{"compound": "AlTa4C3 MAX phase", "system": "(0001) biaxial strain, ε = +2.4%", "method": "PBEsol", "volume per atom [Å³ per atom]": 13.0, "measured": "unstrained AlTa4C3 (P63/mmc): volume 12.64 Å³/atom (293 K, diffraction)"}
{"compound": "Sr2ZrHfO6", "space_group": "I4/m", "method": "PBE0@PBE", "calculated electronic band gap [eV]": 6.46}
{"compound": "RhLi", "space_group": "P-6m2, no. 187", "method": "PBEsol+SOC", "calculated electronic band gap [eV]": 0.00, "measured": "band gap 0 eV (a metal, no gap)"}
{"compound": "Mo2CrTi3N6", "space_group": "P-6, no. 174", "system": "(0001) biaxial strain, ε = +0.75%", "method": "RPBE", "density of states N(E) averaged over approximately EF ± 0.4 eV [states/eV per atom]": 0.297, "spin polarization near the Fermi level [%]": 31.78, "largest atomic spin magnetic moment [μ_B]": 0.802}
{"compound": "hexagonal Gd2O3", "space_group": "P-3m1", "system": "+1.6% uniaxial strain along [0001]", "method": "PBE", "largest atomic spin magnetic moment [μ_B]": 6.772, "ΔE vs. the undeformed cell [meV atom⁻¹]": 1.159, "uniaxial stress (tension positive) [GPa]": 1.827}
{"compound": "ZrTi2Ta2N5", "space_group": "R3m", "method": "PET-MAD-S 1.6 (machine-learned potential)", "elastic stiffness constant C44 [GPa]": 174.5, "Poisson's ratio from the Hill-averaged bulk and shear moduli": 0.285, "polycrystalline longitudinal sound velocity [km/s]": 6.404, "S-wave velocity of the polycrystalline material [km/s]": 3.513, "θD from elastic constants [K]": 531.8}
{"compound": "C2Si3", "space_group": "R-3m, no. 166", "method": "PET-OMat-S (machine-learned potential)", "min. optical phonon freq. at Γ (imag. as negative) [cm⁻¹]": -54.98}
{"compound": "wurtzite SiGe", "space_group": "P63mc", "system": "+2.4% biaxial strain in the (10-10) plane", "method": "GFN1-xTB (tight binding)", "min. optical phonon freq. at Γ (imag. as negative) [cm⁻¹]": 66.74}